Simulation summary

Q: What does HSE06 hybrid DFT give for WNbCr$_{2}$C$_{3}$ [Cm]?
A: The calculated band gap is 0.0 eV.

Measurements on bulk BaO (Fm-3m) find a band gap of 3.95 eV.
Task: estimate the HSEsol result for the (11-20) surface plane of NiAs-type barium oxide (film 11.2 angstroms in thickness).
Answer: calculated band gap 2.2 eV

When bulk Li2O (Fm-3m) is measured, the band gap is 8.0 eV (single crystal).
Task: estimate the DFT (PBEsol) result for the (010) surface plane of lithium oxide [Pnma] (film 6.2 angstroms in thickness).
Answer: calculated band gap 2.6 eV

Task: estimate the HSE06 hybrid DFT result for Ti$_{4}$NiGaN$_{2}$ [P-6m2].
Answer: calculated band gap 0.0 eV